| formula | space group | theory | polycrystalline shear modulus G [GPa] | Young's modulus of a randomly oriented polycrystal [GPa] | aggregate Poisson's ratio | C11 [GPa] | C12 [GPa] | C13 [GPa] | experiment |
|---|---|---|---|---|---|---|---|---|---|
| Mg10Si3O14(OH)4 | Pnn2 | r2SCAN+D3 | 103 | 254 | 0.230 | 291 | 72.4 | 96.9 | Mg10Si3O14(OH)4 (superhydrous B, Pnnm): shear modulus = 96.99 GPa (Hill average of single-crystal elastic constants), Poisson's ratio = 0.24 (Hill average of single-crystal elastic constants) |
| hcp Cd | P63/mmc | rVV10 | 7.75 | 21.8 | 0.409 | 63.5 | 47.8 | 31.7 | shear modulus = 24.03 GPa (cast), Young's modulus = 50 GPa (hcp), Poisson's ratio = 0.3 (isotropic), C11 = 121 GPa (hcp, single crystal), C12 = 39.72 GPa (single crystal, 300 K), C13 = 40.6 GPa (hcp, single crystal) |
| antifluorite Mg2Ge | Fm-3m, No. 225 | rev-vdW-DF2 | 43.9 | 103 | 0.168 | 111 | 21.7 | 21.7 | shear modulus = 46.8 GPa (Voigt average from measured stiffnesses), C11 = 118 GPa (single crystal, 298 K, adiabatic), C12 = 23 GPa |
| KF | Fm-3m | PBE0 | 17.8 | 44.9 | 0.264 | 65.5 | 14.9 | 14.9 | shear modulus = 16.88 GPa (rock salt, 298 K, Hill average of single-crystal constants, ultrasonic pulse), Young's modulus = 41 GPa, Poisson's ratio = 0.28, C11 = 65.6 GPa (NaCl structure, single crystal, 298 K, adiabatic, ultrasonic), C12 = 14.6 GPa (NaCl type, single crystal, 298 K) |
| LuNi2B2C | I4/mmm, No. 139 | revPBE+D3 | 79.7 | 211 | 0.326 | 292 | 176 | 141 | C11 = 293.9 GPa (77 K, ultrasonic phase method), C12 = 163.4 GPa (77 K, ultrasonic phase method) |
| triclinic CuWO4 | - | r2SCAN+D3 | 60.3 | 156 | 0.296 | 202 | 114 | 112 | - |
| rock-salt CrN | - | HSE06 | 211 | 504 | 0.196 | 636 | 97.0 | 97.0 | Young's modulus = 400 GPa (298 K); CrN (Fm-3m): Poisson's ratio = 0.22 (film), C11 = 540 GPa (film, X-ray diffraction strain analysis of a polycrystalline coating) |
| α-As2Te3 | C2/m | SCAN | 15.1 | 36.3 | 0.206 | 26.7 | 6.4 | 5.8 | - |